Computed values

[r2SCAN] Rh2CoSn (No. 139): magnetic moment = 0.69 μB per atom; vs experimental value: saturation moment per atom 0.61 μB
[r2SCAN] Ta6Ga5 (No. 194): magnetic moment = 0.00 μB per atom